First-principles data

According to PBE+D3(BJ), antifluorite Rb2Se (Fm-3m) has a volume of 42.9 Å³ per atom. Experiment gives Rb2Se (Fm-3m) a volume of 42.97 Å³/atom (diffraction).

According to PET-MAD-S 1.6 (machine-learned potential), La2GaAlO6 (P4/mmm) has a volume of 11.2 Å³ per atom.

At the r2SCAN meta-GGA level, ZnAlGaSe4 (I-4) shows an electron effective mass of 0.20 electron masses.

According to GW (G0W0@PBE), MoSi2-type OsAl2 (+1.6% equibiaxial strain in (001), other strain components zero) has a calculated band gap of 0.71 eV.

At the GGA-PBEsol level, a two-dimensional structure of TiSnF8 shows an electron affinity of 6.54 eV.

According to HSE06@PBE, a sheet of Bi2Se3 has an ionization energy of 6.25 eV.

According to PBE+SOC, InVC2 (P3m1) (P3m1 ordered phase, 50% dissimilar pairs) (remark: doubtful: a label or description may not fit the structure that was computed) has a density of states within about 0.4 eV of the Fermi level of 0.249 states/eV per atom.

At the PBEsol+D3(BJ) level, Sn2CTe6 (C222) (remark: doubtful: it relaxed to a cell whose proportions differ from the given one's by over 8%) shows a volume of 40.9 Å³ per atom.

At the MACE-MPA-0 (machine-learned potential) level, YAl3O6 (C2/m) shows a bulk modulus of 138 GPa.

According to GGA-PBE, a two-dimensional structure of GeSSe (fixed TiSSe cell) (remark: doubtful) has a work function of 5.76 eV.

According to DFT-LDA, ZrTiGe2Se8 (Immm) (remark: doubtful: it includes the strain energy of another functional's geometry) has a formation energy of -0.49 eV per atom.

At the r2SCAN+rVV10 level, ZrTiS4 (P-3m1) shows a calculated smallest direct gap of 0.515 eV.